Computed values

rhombohedral GaNi2BiO6 (#146)
functional: DFT (PBEsol)
remark: without LO-TO splitting
top zone-centre optical mode: 550 cm-1

tetragonal CdMgLi2Sb2 (#115)
functional: MACE-MPA-0+D3(BJ) (machine-learned potential)
remark: without LO-TO splitting
top zone-centre optical mode: 312 cm-1

monoclinic HgCu2SiSeS2Te (#8)
functional: SevenNet-l3i5 (machine-learned potential)
remark: without LO-TO splitting
top zone-centre optical mode: 450 cm-1

MgCd2SSe2 (Cmc21)
functional: PET-OMat-S (machine-learned potential)
remark: without LO-TO splitting
top zone-centre optical mode: 326 cm-1

hexagonal CuPdCo4 (#174)
functional: PET-OMat-S (machine-learned potential)
remark: without LO-TO splitting
top zone-centre optical mode: 259 cm-1

B2 CdAg, biaxial ε∥ = +0.75%, (001) plane
functional: DFT (PBEsol)
remark: without LO-TO splitting
top zone-centre optical mode: 138 cm-1

15R-ZnS (R3m)
functional: r2SCAN meta-GGA
remark: without LO-TO splitting
top zone-centre optical mode: 341 cm-1
experiment: ZnS (F-43m): highest zone-centre phonon = 277 cm⁻¹ (Raman scattering at room temperature)

tetragonal Ni3PdV2 (#123)
functional: PET-OMat-S (machine-learned potential)
remark: without LO-TO splitting
top zone-centre optical mode: 280 cm-1

Na2MgI4 (Cmmm)
functional: PET-OMAD-S+D3(BJ) (machine-learned potential)
remark: without LO-TO splitting
top zone-centre optical mode: 233 cm-1

GaP (R-3m), +3% shear strain between [11-20] and [1-100]
functional: DFT (PBEsol)
remark: without LO-TO splitting
top zone-centre optical mode: 459 cm-1
experiment: unstrained GaP (F-43m): highest zone-centre phonon = 364.8 cm⁻¹ (far-infrared ellipsometry)

Sr2GaP2O8F2 (P21/c)
functional: r2SCAN meta-GGA
remark: doubtful: the cell may not be fully relaxed; without LO-TO splitting
top zone-centre optical mode: 1070 cm-1

ScRhGeAl4 (P4/mmm)
functional: DFT (PBEsol)
remark: without LO-TO splitting
top zone-centre optical mode: 367 cm-1